w-AlN / HSE06 hybrid DFT / calculated band gap: 5.39 eV; vs experimental value: band gap = 6.2 eV (adamantine, 300 K)
TaS2, sheet, +0.8% biaxial strain in its plane / DFT-LDA / calculated band gap: 0.00 eV
TaSnS₂Te₂, two-dimensional structure / r2SCAN meta-GGA / calculated band gap: 0.00 eV
MoSeTe [P6̄m2] / GW (G0W0@PBE) / calculated band gap: 0.91 eV
In₂Cu [C2/m] / GGA-PBE / calculated band gap: 0.00 eV
GaAlO3 [R3m], -1% uniaxial strain along [1-100] / HSE06@PBE / calculated band gap: 3.66 eV; vs experimental value: GaAlO3 (alloy, R-3c): band gap = 6.45 eV (film, XPS energy-loss onset)
In₂Ag₉Au [Cmmm], +1.12% shear strain between [001] and [010] / DFT-LDA / calculated band gap: 0.00 eV
ZnCd₄Se₄Te [R3m], +1% uniaxial strain along [0001] / HSEsol / calculated band gap: 0.56 eV
HfTiN2 [P4/mmm], at 4 GPa / GGA-PBE / calculated band gap: 0.00 eV
ordered Ge₂.₅Si₀.₅N₄ [F4̄3m], +0.5% uniaxial strain along [001] / HSE06@PBE / calculated band gap: 2.99 eV
Sn4PtS2Se8 [P-3m1], at 6 GPa / PBE+D3(BJ) / calculated band gap: 0.00 eV
AlMn₂C₂ [Cmmm] / GGA-PBE / calculated band gap: 0.00 eV
beta-SnSe [Cmcm], -3% uniaxial strain along [100], other dimensions held / HSE06@PBE (remark: doubtful) / calculated band gap: 0.40 eV; vs experimental value: unstrained SnSe (B29, Pnma): band gap = 0.88 eV
rock-salt LiCl [Fm-3m] / GW (G0W0@PBE) / calculated band gap: 9.15 eV; vs experimental value: band gap = 9.4 eV (rock salt, mostly low-temperature values)
SnGe₉Si₂ [P3m1], -1.2% biaxial strain in the (0001) plane / DFT-LDA / calculated band gap: 0.00 eV
ScNaSe₂O₆ [Pnma] / r2SCAN meta-GGA / calculated band gap: 4.28 eV; vs experimental value: optical gap = 5.5 eV (298 K, UV-vis diffuse reflectance)
Hf2S2SeTe [P3m1] / r2SCAN+rVV10 / calculated band gap: 0.00 eV
PtS₂ [P3̄m1] / GFN1-xTB (tight binding) / calculated band gap: 0.00 eV; vs experimental value: band gap = 0.7 eV (powder, quoted from Hulliger)
Pb2HfTiO6 [P4/mmm] / GGA-PBE / calculated band gap: 2.29 eV
In₃P₂N [Cmc2₁] / HSE06@PBE / calculated band gap: 1.04 eV
PbInTe₂ [P4/mmm] / r2SCAN meta-GGA / calculated band gap: 0.00 eV
Cs2InSbBr6 [Fm-3m], -3% biaxial strain in the (111) plane / HSE06 hybrid DFT / calculated band gap: 0.15 eV
cubic CaTiO3 [Pm-3m] / GW (G0W0@LDA) / calculated band gap: 3.38 eV; vs experimental value: CaTiO3 (perovskite, Pnma): band gap = 3.5 eV (approximate)
Al₂YN₃ [P3̄m1], on the lattice of YSc2N3 / HSE06 hybrid DFT / calculated band gap: 2.11 eV